First-principles data

monoclinic BaMgAs2S5 [C2] | r²SCAN+rVV10 | energy of formation -1.01 eV/atom
cubic Pt3Tl [Pm-3m] | r2SCAN | energy of formation -0.05 eV/atom
MnGeN2 [P-4m2] | r²SCAN+rVV10 | lowest optical vibration at Γ 173 cm⁻¹ | highest vibration at Γ, without the longitudinal shift 685 cm⁻¹
hexagonal KPbBi [P63mc] | r²SCAN+rVV10 | volume 38.9 Å³/atom
alpha-MoSi2 [I4/mmm], compare: mixture | LDA against the same mixture | energy in LDA above the mixture of its competing phases -187 meV per atom
hexagonal LiMgNi2B2 [P6222], nonmagnetic calculation | r2SCAN | bulk modulus 148 GPa
rhombohedral AcAlF6 [R-3] | G₀W₀@r²SCAN, before the exciton | computed band gap by G0W0, before the exciton 12.44 eV
tetragonal K2MnCl5 [I4mm] | r²SCAN+U | density 2.22 g/cm³ | energy above competing phases 30 meV/atom
NiCoOF3 [Pmn21] | r²SCAN+U | lead of parallel spins over the best other order -142 meV per magnetic atom
hexagonal ErCuSi [P63/mmc] | PBE (remark: 4f moments left out) | net moment 0.00 μB/atom
tetragonal RbInS2 [I4/mcm] | r²SCAN+rVV10 | density 4.10 g/cm³ | energy above competing phases 24 meV/atom | cohesive energy 3.56 eV/atom
rhombohedral Pd2Sn4Bi3 [R-3m] | r2SCAN | shear modulus 16 GPa | Young's modulus 43 GPa
monoclinic Mn2TeO6 [P21/c], element: Li | r²SCAN+U | mean binding energy of Li in the voids 2.72 eV per atom | mean voltage on filling with Li 2.72 V | swelling on filling with Li 16.8 % | Li atoms taken up per formula unit 2 | energy above rivals once filled with Li 75 meV per atom
monoclinic Au2P3 [C2/m] | r2SCAN | density 8.42 g/cm³ | energy above competing phases -36 meV/atom | cohesive energy 3.57 eV/atom | states at Fermi level 0.02 per eV per atom
PbTh2O4F2 [P-3m1] | HSE06 | computed band gap 5.02 eV
diaspore (AlO(OH)) | r2SCAN | volume 7.3 Å³/atom; vs observed: volume = 7.38 Å³/atom (diffraction)